First-principles data

## Al3AsS3 (Cmc2_1)
HSE06 results
computed bandgap: 3.29 eV

## CoNi3H4 (Pm-3m)
r2SCAN results
cell volume per atom: 6.4 Å³ per atom

## AgHgVO4 (C2/c)
HSE06 results
computed min. direct gap: 2.90 eV
computed Eg^SOC: 2.88 eV

## MgZn2BeTe4 (I-4)
r²SCAN+rVV10 results
net magnetic moment μ: 0.00 μB per atom

## MoO3 (molybdic anhydride) (P6_3)
HSE06 results
computed min. direct gap: 3.40 eV
experiment: MoO3 (orthorhombic alpha-MoO3, Pnma): smallest direct gap 3.2 eV (nanostructure, diffuse reflectance spectroscopy)

## ScPt5Si (P4/mmm)
r2SCAN results
net magnetic moment μ: 0.00 μB per atom

## Sc4Ir3Hg2 (I4/mmm), (001) facet
RPBE results
remark: on (001), nearest to Sc
RPBE dissociative adsorption energy of H2 (adjacent fragments): 0.03 eV

## Fe2CoB3 (P-1)
r2SCAN results
net magnetic moment μ: 0.75 μB per atom

## Ac2Ti2O7 (Cmc2_1)
r2SCAN results
ΔHf: -3.64 eV atom⁻¹

## Ca4Sb5 (I4/mmm)
PBEsol results
theoretical density: 4.95 g/cm3
E_compound − E_competing phases: 239 meV per atom
density of states at the Fermi level: 0.41 per eV per atom

## V3Mo2Re4N8 (Pmn2_1)
r2SCAN results
theoretical density: 11.49 g/cm3
E_compound − E_competing phases: 32 meV per atom
cohesion energy: 6.16 eV atom⁻¹
density of states at the Fermi level: 0.23 per eV per atom

## MnPd2Cd (P2/m)
r2SCAN results
theoretical density: 9.93 g/cm3
E_compound − E_competing phases: 22 meV per atom
cohesion energy: 3.61 eV atom⁻¹
density of states at the Fermi level: 0.21 per eV per atom

## FeSi-type PtGa
r2SCAN results
ΔHf: -0.68 eV atom⁻¹
experiment: formation enthalpy -114.6 kJ/mol (298 K, direct synthesis calorimetry)

## Ca2CoMnSi2O10 (P-1)
HSE06 results
net magnetic moment μ: 0.00 μB per atom

## MgRh2IrGaGe (Pnma), (010) surface
r2SCAN results
specific surface energy: 1.32 J/m2

## Ba2In2Se5 (C2/c)
r²SCAN+rVV10 results
net magnetic moment μ: 0.00 μB per atom

## BaRu2Si (Cmcm)
r²SCAN+rVV10 results
net magnetic moment μ: 0.00 μB per atom

## half-Heusler MgNiBi
r2SCAN results
theoretical density: 8.14 g/cm3
E_compound − E_competing phases: -22 meV per atom
cohesion energy: 3.09 eV atom⁻¹
density of states at the Fermi level: 0.48 per eV per atom

## WTeSe (P-6m2)
HSE06 results
computed min. direct gap: 0.88 eV

## Na2Th2Ir5Si5 (P4/nmm)
r2SCAN results
theoretical density: 9.98 g/cm3
E_compound − E_competing phases: 8 meV per atom
cohesion energy: 6.16 eV atom⁻¹
density of states at the Fermi level: 0.41 per eV per atom

## LiAgAl2Se4 (I-4)
r²SCAN+rVV10 results
net magnetic moment μ: 0.00 μB per atom

## BaIrSn (P4/nmm)
r²SCAN+rVV10 results
cell volume per atom: 27.9 Å³ per atom

## B3Se2S (C2/m)
HSE06 results
computed bandgap: 3.46 eV

## La (lanthanum metal) (P4_132)
r²SCAN+rVV10 results
theoretical density: 6.35 g/cm3
E_compound − E_competing phases: 76 meV per atom
cohesion energy: 4.15 eV atom⁻¹
density of states at the Fermi level: 1.10 per eV per atom
experiment: La (P63/mmc): cohesive energy 103.1 kcal/mol, or 4.471 eV per atom (298 K); La (α, P63/mmc): density 6.19 g/cm³

## CdP2O6N2H6 (P-3)
HSE06 results
computed min. direct gap: 6.47 eV

## K2Ba3Hf2O5ClF5 (P4/nmm)
r²SCAN+rVV10 results
smallest separation ΔE_min to the next band for near-edge hole states: 0.00 eV
minimum eigenvalue of the hole effective-mass tensor: 1.18 m₀
abs(Ev↑ − Ev↓): 0.00 eV
VB1–VB2 splitting at the VBM: 0.00 eV

## majindeite (Mg2Mo3O8)
r2SCAN results
B0: 179 GPa

## Mg17Ta8N24 (C2/m)
PBEsol results
net magnetic moment μ: 0.00 μB per atom

## AgHg2GaS4 (I-42m), (001) facet
r2SCAN results
ionisation energy: 5.69 eV

## Gd4Ti3O12 (P2_1/c)
HSE06 results
computed bandgap: 4.19 eV

## Ba4Zr4Al14Te (P-3m1)
r2SCAN results
cell volume per atom: 27.6 Å³ per atom

## Cs2Ti9Pb5Bi6 (R3m)
r²SCAN+rVV10 results
ΔHf: -0.29 eV atom⁻¹